* SrFeIrP₂ (strontium iron iridium phosphide) (space group I4̄m2): MACE-MPA-0 (machine-learned potential) enthalpy of formation -0.81 eV/atom
* LiNi2P2 (space group Fmmm): PET-OMat-S (machine-learned potential) V/N 13.0 Å³/atom [expt.: LiNi2P2 (I4/mmm): volume 13.04 Å³/atom (diffraction)]
* Ir₄Sb₄TeSe₃ (space group R3): HSE (remark: without LO-TO splitting) highest optical phonon frequency at Γ 241 cm^-1
* C₂H₃AgClN (space group P2₁/m): HSE06+D3(BJ) V/N 13.7 Å³/atom
* hexagonal MnCoGe, uniaxial strain ε = +3% along [112̄0]: HSE03 net spin moment 1.62 μB/atom [expt.: unstrained MnCoGe (Ni2In type, P63/mmc): saturation moment per atom 0.92 μB]
* Mg-Mo-Ir compound MgMoIr₂ (space group P4/mmm): PET-OMAD-S (machine-learned potential) Voigt–Reuss–Hill shear modulus 126.2 GPa, modulus of elasticity (Hill average) 314.0 GPa, stiffness matrix element C11 415.4 GPa, stiffness matrix element C12 101.2 GPa, stiffness matrix element C13 136.9 GPa, stiffness matrix element C33 281.2 GPa
* CaZn₄Se₄Te (space group Imm2), +4.5% [100]/[010] shear strain: DFT-LDA strain-induced change in total energy 1.626 meV atom⁻¹, σ_shear 0.459 GPa
* PtPbAsO₆ (space group P312): r²SCAN (remark: without LO-TO splitting) highest optical phonon frequency at Γ 660 cm^-1